{"formula": "LaYAl₂O₆ (lanthanum yttrium aluminum oxide)", "sg": "I-42m, No. 121", "xc": "PBEsol", "calculated VBM–CBM gap [eV]": 3.64}
{"formula": "Al2GaP2As", "sg": "P3m1", "case": "+2% uniaxial strain along [11-20]", "xc": "GW (G0W0@LDA)", "calculated lowest direct bandgap [eV]": 1.876}
{"formula": "MoSeTe", "case": "sheet", "xc": "PBEsol", "lattice parameter a [Å]": 3.305, "lattice parameter b [Å]": 6.005, "average nearest-neighbor distance [Å]": 2.615, "vertical distance between the top and bottom atoms [Å]": 4.152}
{"formula": "rocksalt indium nitride", "sg": "Fm-3m, No. 225", "lab value": "bulk modulus = 163 GPa (rock-salt, high-pressure phase, zero-pressure value, energy-dispersive XRD)", "xc": "GFN1-xTB (tight binding)", "bulk modulus B [GPa]": 124}
{"formula": "CrSi2-type WAl2", "sg": "P6222", "xc": "SevenNet-0 (machine-learned potential)", "remark": "doubtful: the cell is unstable against strain in DFT", "G_VRH [GPa]": 26.30, "polycrystalline Young's modulus (Hill) [GPa]": 74.57, "elastic stiffness constant C11 [GPa]": 208.5, "elastic stiffness constant C12 [GPa]": 117.1, "elastic stiffness constant C13 [GPa]": 121.6, "elastic stiffness constant C33 [GPa]": 224.1}
{"formula": "copper (Cu)", "sg": "Im-3m, No. 229", "lab value": "Cu (Fm-3m): volume = 11.58 Å³/atom (diffraction)", "xc": "LDA", "V/N [Å³/atom]": 10.9}
{"formula": "ordered ZnS₀.₅Se₀.₅", "sg": "R3m, No. 160", "xc": "PBEsol", "V/N [Å³/atom]": 20.8}
{"formula": "InAlSb2", "sg": "P3m1", "xc": "PET-MAD-S 1.6 (machine-learned potential)", "V/N [Å³/atom]": 32.1}
{"formula": "intermetallic TiIr₂Al₃", "sg": "P-3m1, No. 164", "case": "on the lattice of TiNi2Al3", "xc": "PBE", "N(E) within ~0.2 eV of EF [states/eV per atom]": 0.618}
{"formula": "Ti₃GeO₈", "sg": "Cmmm, No. 65", "case": "+2.4% biaxial strain in the (010) plane, other dimensions held", "xc": "PBE", "direction-averaged hole mass mh (harmonic mean) [mₑ]": 2.164, "E(ε) − E(0) [meV per atom]": 20.38, "⟨σ∥⟩ (tension positive) [GPa]": 12.40}
{"formula": "Ta₂NbW₂C₅ (tantalum niobium tungsten carbide)", "sg": "R-3m, No. 166", "case": "-1.5% biaxial strain in the (0001) plane", "xc": "PBEsol", "remark": "doubtful", "N(E) within ~0.2 eV of EF [states/eV per atom]": 0.332}
{"formula": "PbFCl-type CaFBr", "sg": "P4/nmm, No. 129", "xc": "PBE", "remark": "doubtful: it relaxed to a cell whose proportions differ from the given one's by over 8%", "enthalpy of formation [eV per atom]": -3.03}